First-principles data

We ran PET-OMAD-S (machine-learned potential) on tetragonal Cs2I4Mg in I4/mmm and found that its C11 is 25.27 GPa, its C12 is 4.23 GPa, its C13 is 6.89 GPa, its C33 is 24.60 GPa and its C44 is -0.04 GPa.
We ran OFR2 on orthorhombic CaCu2Mg5 in Immm and found that its density of states within about 0.2 eV of the Fermi energy is 0.476 states/eV per atom.
When the (11-20) surface of rhombohedral palladium monotelluride (PdTe) in R3m (d_slab = 22.1 Å) is calculated with DFT-r2SCAN, the average nearest-neighbor distance ⟨dNN⟩ is 2.677 angstrom, the distance between the top and bottom atomic planes of the slab is 20.73 angstrom and the minimum nearest-neighbour distance is 2.636 angstrom.
When tetragonal BPSe4(100) surface in I-4 (d_slab = 8.4 Å) is calculated with WC (remark: doubtful: it includes the strain energy of another functional's geometry), the γ_surf is 0.54 J m⁻².
When the As_Mg defect in hexagonal magnesium diboride (site fraction 1/18) is calculated with DFT-HSE06 (remark: doubtful: it includes the strain energy of another functional's geometry), the substitutional energy is 2.34 eV.
We ran r2SCAN+D3(BJ)-ATM+SOC on a sheet of SnTeS4 in C2/m (5 layers) and found that its mh* (harmonic average over directions) is 0.504 m₀.
We ran PBEsol+SOC on Ta substituting for In in wurtzite InAs in P63mc (1 in 18) (remark: doubtful: the moment doesn't fit the electron count, so bands are partly filled on this k-mesh) and found that its total spin magnetic moment of the cell is 1.681 μ_B, its maximum local spin moment is 0.812 μ_B and its largest orbital moment magnitude on any atom is 0.181 μ_B.
We ran HSEsol on tetragonal Ga3InN4 in P-4m2 and found that its computed maximum gap around the Fermi energy is 1.997 eV and its computed occupied-unoccupied gap is 1.997 eV. In the lab, In0.25Ga0.75N (alloy, wurtzite, P63mc) shows a band gap of 2.71 eV (film, spectroscopic ellipsometry).
We ran vdW-DF2 on monoclinic Ag4Cu3Pt in C2/m and found that its density of states within about 0.4 eV of the Fermi energy is 0.263 states/eV per atom.
When the Cu_Ni defect in orthorhombic MgNiSi in Pnma (site fraction 1/8) is calculated with DFT-r2SCAN, the density of states within about 0.4 eV of the Fermi energy is 0.353 states/eV per atom.
We ran r2SCAN+D3(BJ)-ATM on As substituting for Se (site 2 of 4) in Hf2SnS2Se4 in P3m1 (1 in 16) (remark: doubtful: the moment doesn't fit the electron count, so bands are partly filled on this k-mesh) and found that its total spin magnetic moment of the cell is 0.556 μ_B and its maximum local spin moment is 0.143 μ_B.
We ran CAM-B3LYP on a neutral Sr-on-Mg antisite in SrCaMgPSb in Cc (30-atom cell) and found that its computed maximum gap around the Fermi energy is 4.315 eV and its computed occupied-unoccupied gap is 4.315 eV.
When the Va_Si^{0} defect in tetragonal Nb4SiZn in P4/mcc (supercell of 24 atoms) is calculated with DFT-r2SCAN, the density of states within about 0.4 eV of the Fermi energy is 0.756 states/eV per atom.
We ran DFT-PBEsol on the Al_Sn defect in hexagonal BiRbSn in P6_3mc (site fraction 1/8) and found that its substitutional energy is 0.87 eV.
We ran HSEsol on monoclinic AlCo3Si5(110) surface in C2/c (d_slab = 9.7 Å) and found that its WF is 4.77 eV.
We ran DFT-HSE06 on the Va_Ag^{0} defect (site 3 of 3) in monoclinic Ag5Pd2 in C2/m (supercell of 28 atoms) and found that its density of states within about 0.4 eV of the Fermi energy is 0.214 states/eV per atom.
When rhombohedral Co6Nb6Ta in R-3m is calculated with DFT-PBEsol, the E_form is -0.24 eV atom⁻¹.
When Mn substituting for Ag in RbKAg2Te2 in P-3m1 (1 in 8) is calculated with AM05 (remark: doubtful: it includes the strain energy of another functional's geometry), the substitutional energy is 1.84 eV.
We ran TM on rhombohedral C2Ta3(0001) surface in R-3c (d_slab = 9.9 Å) and found that its density of states within about 0.2 eV of the Fermi energy is 0.639 states/eV per atom.
When the N_C defect (site 4 of 4) in trigonal C3Ta2Ti in P-3m1 (site fraction 1/24) is calculated with SCAN+rVV10, the density of states within about 0.4 eV of the Fermi energy is 0.274 states/eV per atom.
When orthorhombic Al2La3Sn2(010) surface in Immm (d_slab = 11.4 Å) is calculated with N12, the computed E_gap is 0.00 eV.
When the Al_Re defect in orthorhombic Cl10K4ORe2 in Fmmm (site fraction 1/4) is calculated with DFT-HSE06 (remark: not the ground state), the total spin magnetic moment of the cell is 2 μ_B and the maximum local spin moment is 2.131 μ_B.
We ran DFT-HSE06 on rhombohedral AsO3Sc in R3m and found that its mean atomic volume is 14.6 Å³ per atom.
We ran DFT-r2SCAN on the (100) surface of tetragonal tin monosulfide (SnS) in I4/m (d_slab = 16.6 Å) and found that its electron affinity (EA) is 3.89 eV. Measurements on SnS (orthorhombic (GeS-type, Pnma)) find an electron affinity of 3.78 eV ((100) face, photoemission plus optical absorption).
When the (110) surface of Li2O in Fm-3m (11.3 Å film) is calculated with PBEsol+D3(BJ) (remark: doubtful: it includes the strain energy of another functional's geometry), the γ_surf is 1.59 J m⁻².
We ran MACE-MPA-0 (machine-learned potential) on the Pd_Al^{0} defect in tetragonal AlFePd6 in P4/mmm (32-atom simulation cell, with respect to the elemental phases) and found that its defect formation enthalpy ΔHf is 2.36 eV.
When the Va_Zr^{0} defect in triclinic Hf2N3Zr2 in P-1 (28-atom simulation cell, with respect to the elemental phases) is calculated with r2SCAN+SOC (remark: doubtful: it includes the strain energy of another functional's geometry), the defect formation enthalpy ΔHf is 3.00 eV.
We ran DFT-r2SCAN on a (111)-oriented film of Rh3Ti (ca. 13 Å thick, outermost rhodium exchanged for cobalt) (remark: doubtful) and found that its density of states within about 0.2 eV of the Fermi energy is 0.842 states/eV per atom, its spin polarisation near the Fermi level is -14.96 % and its maximum local spin moment is 1.843 μ_B.
We ran DFT-PBEsol on the As_Se defect (next to 1 Hf and 2 Ti) in a sheet of Hf2Se10Ti2V (As doping level: 5%) and found that its WF is 5.33 eV.
We ran MACE-MPA-0 (machine-learned potential) on delta-Al3Ni2 in P-3m1 and found that its mean atomic volume is 13.9 Å³ per atom.
When rhombohedral Te4W3 in R-3 is calculated with PET-OMat-S (machine-learned potential) (remark: without LO-TO splitting), the maximum zone-center phonon frequency (no LO-TO splitting) is 209 cm⁻¹.
We ran DFT-PBEsol on the H_i^{0} defect in hexagonal P3Ti5 in P6_3/mcm (32-site supercell, μ_P at the P-rich limit) and found that its defect formation enthalpy ΔHf is -0.61 eV.